First-principles data

RPBE run on Heusler Ru2HfSn (Fm-3m) finished: volume per atom = 17.1 Å^3/atom
r²SCAN run on AgTaO3 (R3c) finished: volume per atom = 12.1 Å^3/atom; vs expt.: volume 12.10 Å³/atom (diffraction)
optB86b-vdW run on Ba2SmInTe5 (Cmc21) finished: volume per atom = 36.2 Å^3/atom; vs expt.: volume 35.76 Å³/atom (153 K, diffraction)
AM05 run on KYbSiS4 (P21) finished: volume per atom = 24.6 Å^3/atom; vs expt.: volume 24.10 Å³/atom (298 K, diffraction)
HSE06+D3 run on CoFe2O4 (Imma) (remark: D3 may have made this false) finished: volume per atom = 10.3 Å^3/atom
PBE+U run on ErBiW2O9 (Pnma) finished: volume per atom = 14.0 Å^3/atom; vs expt.: volume 13.79 Å³/atom (293 K, diffraction)
LDA run on BeAl2O4 (Pnma) finished: volume per atom = 8.0 Å^3/atom; vs expt.: volume 8.14 Å³/atom (diffraction)
LDA run on Pb3BiV3O12 (Cc) finished: volume per atom = 15.5 Å^3/atom